monoclinic ordered HfS₀.₅Se₁.₅ in P2/m, 2D sheet, 1 ML by HISS+SOC → calculated Eg^dir 1.606 eV; vs lab value: bulk HfS0.5Se1.5 (alloy, P-3m1): band gap = 1.35 eV (300 K, optical absorption edge)
(010) monoclinic ordered Hg₀.₅Zn₀.₅Se surface in Cm, slab thickness = 10.3 Å by HSE → calculated Eg^dir 1.701 eV